We ran DFT-PBEsol on triclinic gallium niobate (P1, No. 1) (P1 site ordering, fraction of unlike pairs = 62%) (remark: doubtful: it relaxed to a cell whose proportions differ from the given one's by over 8%) and found that its atomic volume is 12.5 Å^3/atom. Measurements on GaNbO4 (C2) find a volume of 12.59 Å³/atom (diffraction).
When trigonal RuMn2C6As6 (P-31m, No. 162) is calculated with DFT-r2SCAN (remark: not the ground state), the atomic volume is 22.0 Å^3/atom.